{"formula": "Al2 Ba1 Te4", "sg": "P4/nbm, tetragonal", "xc": "HSE06", "cell parameter a [Å]": 8.627, "unit-cell parameter c [Å]": 6.723, "mass per unit volume [g/cm3]": 4.657, "mean nearest-neighbour distance [Å]": 2.773, "smallest interatomic separation [Å]": 2.630, "measured": "a = 8.516, c = 6.713 Å (diffraction)"}
{"formula": "Ga4 Pd1 Sr2 Zn3", "sg": "C222, orthorhombic", "case": "Ge-on-Ga substitution (site 2 of 3), 1 in every 12 substituted", "xc": "PBEsol", "cell parameter a [Å]": 6.175, "lattice parameter b [Å]": 6.148, "unit-cell parameter c [Å]": 10.39, "⟨d⟩ from the doped site to its 4 NNs [Å]": 2.586, "volumetric strain based on volume per atom [%]": -0.135}
{"formula": "vanadium disilicide (VSi2)", "sg": "I4/mmm, tetragonal", "case": "Sn-on-Si substitution, 1 in every 18 substituted", "xc": "r2SCAN", "cell parameter a [Å]": 3.151, "unit-cell parameter c [Å]": 7.827, "⟨d⟩ from the doped site to its 10 NNs [Å]": 2.660, "volumetric strain based on volume per atom [%]": 3.136}
{"formula": "InGa6P7", "sg": "R3m", "xc": "r2SCAN", "cell parameter a [Å]": 3.897, "unit-cell parameter c [Å]": 67.04}
{"formula": "Au1 C2 Ga1 Ti4", "sg": "P-6m2, hexagonal", "case": "Sn-on-Ga substitution, 1 in every 4 substituted", "xc": "r2SCAN", "cell parameter a [Å]": 3.074, "unit-cell parameter c [Å]": 13.56, "⟨d⟩ from the doped site to its 12 NNs [Å]": 2.974, "volumetric strain based on volume per atom [%]": 1.141}
{"formula": "Au2 Ni1 Sc3", "sg": "P4/mmm, tetragonal", "case": "Cu-on-Ni substitution, 1 in every 4 substituted", "xc": "r2SCAN", "cell parameter a [Å]": 3.288, "unit-cell parameter c [Å]": 10.11, "⟨d⟩ from the doped site to its 8 NNs [Å]": 2.805, "volumetric strain based on volume per atom [%]": 0.611}
{"formula": "C1 Mo2 N3 Nb2", "sg": "P3m1, trigonal", "case": "vanadium-on-Nb substitution (site 2 of 2), 25% V-doped", "xc": "r2SCAN", "cell parameter a [Å]": 2.903, "unit-cell parameter c [Å]": 11.35, "⟨d⟩ from the doped site to its 6 NNs [Å]": 2.122, "volumetric strain based on volume per atom [%]": -2.612}
{"formula": "Ag5Cu3", "sg": "C2/m", "xc": "r2SCAN", "cell parameter a [Å]": 9.510, "lattice parameter b [Å]": 2.879, "unit-cell parameter c [Å]": 9.248, "mass per unit volume [g/cm3]": 10.01, "mean nearest-neighbour distance [Å]": 2.632, "conventional unit-cell parameter β [degrees]": 107.0}
{"formula": "B6 Mg1 Sc2", "case": "(10-10)-oriented slab, film thickness ca. 14 Å, Miller–Bravais indices {11-20} in the underlying hexagonal lattice", "xc": "PBEsol", "cell parameter a [Å]": 3.486, "lattice parameter b [Å]": 5.379, "mean nearest-neighbour distance [Å]": 1.972, "height difference Δz between the highest and lowest atoms [Å]": 12.60}
{"formula": "Mg3 S5 Te3 Zn5", "sg": "P3m1, trigonal", "case": "Sb-on-Zn substitution (site 5 of 5), 1 in every 15 substituted", "xc": "r2SCAN", "cell parameter a [Å]": 4.060, "unit-cell parameter c [Å]": 27.26, "⟨d⟩ from the doped site to its 4 NNs [Å]": 3.001, "volumetric strain based on volume per atom [%]": 0.726}
{"formula": "hcp Ba", "sg": "P63/mmc", "xc": "r2SCAN", "cell parameter a [Å]": 4.510, "unit-cell parameter c [Å]": 7.490, "mass per unit volume [g/cm3]": 3.456, "mean nearest-neighbour distance [Å]": 4.510, "smallest interatomic separation [Å]": 4.510, "measured": "Ba (bcc, Im-3m): density 3.6 g/cm³"}
{"formula": "Al3 Pt1 Ru4 Ti2", "sg": "Cm, monoclinic", "case": "Ga-on-Al substitution (next to 3 Al, 8 Ru and 3 Ti), 1 in every 9 substituted", "xc": "r2SCAN", "cell parameter a [Å]": 7.418, "lattice parameter b [Å]": 4.282, "unit-cell parameter c [Å]": 9.070, "⟨d⟩ from the doped site to its 14 NNs [Å]": 2.788, "volumetric strain based on volume per atom [%]": 0.061}